The (101) surface of Ho5CuS4 (space group C2/m) was studied in r²SCAN, where its surface energy equals 0.82 J/m^2.
NiTiWO6 (space group P42nm) (element: O) was studied in r2SCAN+U, where its surface V_O formation energy equals 0.73 eV.
a (110)-oriented monoclinic Mg4PdAl3Cr4S16 surface (space group P2/m) was studied in r²SCAN, where its surface energy equals 0.63 J/m^2.
Within r²SCAN, monoclinic Rh2AuSn4 (space group C2/m) is found to have a formation energy of -0.34 eV atom⁻¹.
Within r²SCAN, YPO4 (space group P21/c) is found to have a magnetic moment of 0.00 Bohr magnetons per atom.
Within r2SCANh, monoclinic HgCdO2 (space group C2/m) is found to have an average volume per atom of 16.0 Å³ per atom. Experiment gives it a volume of 15.04 Å³/atom (diffraction).
a (10-10)-oriented hexagonal Pd2BiTe surface (space group P-6m2) was studied in r2SCAN+rVV10, where its surface energy equals 0.84 J/m^2.
Within HSE06, triclinic Ca5Dy3Mn3Ti5O24 (space group P1) (remark: 4f levels left out) is found to have a theoretical Eg^dir of 2.32 eV.